DFT results

DD-RSH-CAM gives a neutral Rb vacancy (7-fold site) in Rb3RhF6 (space group P-1) (30-atom cell) (remark: doubtful) a calculated widest gap in the density of states around E_F of 4.405 eV. revPBE0 gives kesterite BeCu2Se4Sn a calculated widest gap in the density of states around E_F of 1.862 eV and a calculated highest occupied to lowest unoccupied eigenvalue gap of 1.862 eV. r2SCAN+rVV10 gives S-site P in braggite PdPt3S4 (1 in every 16 substituted) (remark: doubtful: the moment doesn't fit the electron count, so bands are partly filled on this k-mesh) a calculated widest gap in the density of states around E_F of 0.494 eV and a calculated highest occupied to lowest unoccupied eigenvalue gap of 0.000 eV. DD-RSH-CAM gives O-site Si in BaWO4 (barium tungsten oxide) (space group C2/c) (1 in every 16 substituted) (remark: doubtful) a calculated widest gap in the density of states around E_F of 3.321 eV. MS0 predicts that Te-site Sb in Ag5O4PTe (space group P4/nmm) (1 in every 4 substituted) has a calculated widest gap in the density of states around E_F of 0.341 eV and a calculated highest occupied to lowest unoccupied eigenvalue gap of 0.000 eV. HISS predicts that In2Ga3BAs6 (space group Pmm2) has a calculated widest gap in the density of states around E_F of 1.042 eV and a calculated highest occupied to lowest unoccupied eigenvalue gap of 1.042 eV. hybrid DFT (HSE06) gives Cl substituting for Se (site 2 of 3) in MgCd7Se6Te2 (space group C2) (1 in 18) a calculated widest gap in the density of states around E_F of 1.395 eV and a calculated highest occupied to lowest unoccupied eigenvalue gap of 0.000 eV. hybrid DFT (HSE06) predicts that In5AlAs6 (indium aluminum arsenide) (space group R3) has a calculated widest gap in the density of states around E_F of 0.847 eV and a calculated highest occupied to lowest unoccupied eigenvalue gap of 0.847 eV. HISS predicts that In-site Ga in AgZnInSe3 (silver zinc indium selenide) (space group Cm) (1 in every 6 substituted) has a calculated widest gap in the density of states around E_F of 1.379 eV and a calculated highest occupied to lowest unoccupied eigenvalue gap of 1.379 eV. Measurements on undoped In2S3 (β, I41/amd) find a band gap of 2.1 eV (indirect). DD-RSH-CAM predicts that In-site Bi in In2S3 (indium sulfide) (space group R-3c) (1 in every 16 substituted) has a calculated widest gap in the density of states around E_F of 1.435 eV and a calculated highest occupied to lowest unoccupied eigenvalue gap of 1.435 eV. Experimentally, RbYS2 (R-3m) has a band gap of 4.04 eV (doped, band edge in photoluminescence excitation). optB88-vdW predicts that Cs substituting for Rb in RbYS2 (space group R-3m) (1 in 7) has a calculated widest gap in the density of states around E_F of 2.277 eV and a calculated highest occupied to lowest unoccupied eigenvalue gap of 2.277 eV. DSH predicts that Y3ScO6 (space group R-3) has a calculated widest gap in the density of states around E_F of 7.588 eV and a calculated highest occupied to lowest unoccupied eigenvalue gap of 7.588 eV. hybrid DFT (HSE06) predicts that the neutral H self-interstitial in SrNiH6 (strontium nickel hydride) (space group R-3m) (32-atom supercell) has a calculated widest gap in the density of states around E_F of 2.201 eV and a calculated highest occupied to lowest unoccupied eigenvalue gap of 0.000 eV. hybrid DFT (HSE06) gives GeSi5 (space group P2) a calculated widest gap in the density of states around E_F of 1.058 eV and a calculated highest occupied to lowest unoccupied eigenvalue gap of 1.058 eV. hybrid DFT (HSE06) gives Sr-site Gd in scheelite-type MoO4Sr (space group I41/a) (1 in every 4 substituted) a calculated widest gap in the density of states around E_F of 4.238 eV, a calculated highest occupied to lowest unoccupied eigenvalue gap of 0.000 eV, a net spin magnetisation per cell of 8 μ_B and a largest atomic spin magnetic moment of 6.871 μ_B. hybrid DFT (HSE06) gives a neutral vacant Sn site in Pb3SnS4 (lead tin sulfide) (space group R-3m) (32-atom supercell) a calculated widest gap in the density of states around E_F of 0.312 eV and a calculated highest occupied to lowest unoccupied eigenvalue gap of 0.000 eV.